r2SCAN+rVV10 predicts that AuInSi (space group #107) has a calculated bandgap energy of 0.00 eV.

HSEsol predicts that NaLiTaNbO6 (space group #146) has a calculated bandgap energy of 4.64 eV.

In experiments on NaTaO3 (orthorhombic, Pnma), the band gap is 4.1 eV (direct). DFT (PBE) gives sodium tantalum oxide (space group #63) a calculated bandgap energy of 3.98 eV.

Experimentally, MgO (Fm-3m) has a band gap of 7.8 eV. PBE+D3(BJ) predicts that periclase (magnesia) has a calculated bandgap energy of 5.13 eV.

DFT (LDA) predicts that Cd3ZnS4 (space group #215) has a calculated bandgap energy of 0.89 eV.

DFT (PBE) predicts that vanadium(II) selenide (space group #63) (at 4 GPa) has a calculated bandgap energy of 0.24 eV.

DFT (LDA) gives KLaSn2O6 (space group #123) a calculated bandgap energy of 1.76 eV.

DFT (PBEsol) predicts that ScGaAl2O6 (space group #6) has a calculated bandgap energy of 3.41 eV.

PBE0@PBE gives HfSnS4 (space group #74) a calculated bandgap energy of 1.69 eV.

In the lab, CaTe (Fm-3m) at ambient pressure shows an optical gap of 4.1 eV. r2SCAN+D4 predicts that NaCl-type calcium monotelluride (at 0.5 GPa) has a calculated bandgap energy of 1.89 eV.

DFT (PBE) predicts that Sc2YAlAs4 (space group #47) (at 5 GPa) has a calculated bandgap energy of 0.00 eV.

hybrid DFT (HSE06) predicts that SrIn2As2 (space group #194) has a calculated bandgap energy of 0.17 eV.

DFT (r2SCAN) gives Au3Si (space group Fm-3m) a calculated bandgap energy of 0.00 eV.

When PtS2 (P-3m1) is measured, the band gap is 0.95 eV (layer-type structure). rVV10 predicts that 1T-platinum(IV) sulfide has a calculated bandgap energy of 0.32 eV.

When AgF (Fm-3m) is measured, the band gap is 2.8 eV (4.8 K). rev-vdW-DF2 predicts that silver monofluoride (space group #139) has a calculated bandgap energy of 0.00 eV.

Experiment gives RbI (rocksalt, Fm-3m) at ambient pressure a band gap of 6.1 eV. GW (G0W0@PBE) gives CsCl-type RbI (space group Pm-3m) (at 1 GPa) a calculated bandgap energy of 5.38 eV.

HSEsol gives half-Heusler lanthanum platinum bismuthide a calculated bandgap energy of 0.00 eV.

r2SCAN0 predicts that SrSnTi2O6 (space group P4/mmm) (on the lattice of SrSnZr2O6) has a calculated bandgap energy of 3.73 eV.

When LiGaO2 (Pna21) is measured, the optical gap is 5.6 eV (at an unstated temperature, on a sample made by ion exchange). HSE06@PBE predicts that beta-lithium gallium oxide has a calculated bandgap energy of 4.82 eV.

As measured, AgAlO2 (R-3m) has a band gap of 3.2 eV (3-layer polytype, powder, diffuse reflectance). hybrid DFT (HSE06) gives delafossite silver aluminum oxide (space group #166) a calculated bandgap energy of 2.75 eV.

WC predicts that a 2D sheet of ZrSeTe (-2% uniaxial strain in its plane, at right angles to a shortest lattice vector) has a calculated bandgap energy of 0.00 eV.

Experimentally, ZnO (P63mc) has a band gap of 3.2 eV (bulk). HSE06@PBE predicts that zincite (zinc(II) oxide) has a calculated bandgap energy of 2.67 eV.

When Si0.5Ge0.5 (alloy, amorphous) is measured, the optical gap is 1.43 eV (film, hydrogenated a-Si,Ge:H, about 50 at.% Ge, magnetron sputtered, Tauc plot). DFT (r2SCAN) predicts that SiGe (space group Cm) (+3% shear strain between [010] and [001]) has a calculated bandgap energy of 0.57 eV.

Experimentally, SnSeS (alloy, P-3m1) has a band gap of 1.59 eV (nanostructure, diffuse reflectance). DFT (r2SCAN) gives SnSeS (space group #164) a calculated bandgap energy of 0.86 eV.